At the DFT (LDA) level, Mg4Cu3In [P4/mmm] shows a density of states within about 0.2 eV of the Fermi level of 0.283 states/eV per atom.

According to DFT-PBEsol, Ir3Co [Pm-3m] (on the lattice of Ir3Rh) has a lowest optical phonon at the zone centre (negative if imaginary) of 99.25 cm⁻¹.

According to DFT-r2SCAN, MgHf2Au3 [P4/mmm] (at 5 GPa) has a change in volume of -3.853 %.

At the LMBJ level, Li3AgI4 [I-42m] shows a mean electron effective mass of 0.44 electron masses.

At the HISS level, orthorhombic FeBa2O3 [Immm, #71] (remark: doubtful: it relaxed to a cell whose proportions differ from the given one's by over 8%) shows a lowest optical phonon at the zone centre (negative if imaginary) of 88.15 cm⁻¹.

At the Hartree-Fock level, K2AgIrCl6 [P-3m1] (+0.5% uniaxial strain along [1-100]) shows an energy relative to the unstrained cell of 0.009 meV/atom and a uniaxial stress, positive in tension of 0.034 GPa.

At the PET-OMAD-S (machine-learned potential) level, rhombohedral Ti2SiN [R-3m, #166] shows a lowest optical phonon at the zone centre (negative if imaginary) of 170.4 cm⁻¹.

According to r2SCAN+D3(BJ)+SOC, brownmillerite Sr2In2O5 [Ima2] (+1.6% uniaxial strain along [100]) has a volume of 15.5 Å³ per atom. Experiment gives unstrained Sr2In2O5 (Ima2) a volume of 15.46 Å³/atom (diffraction).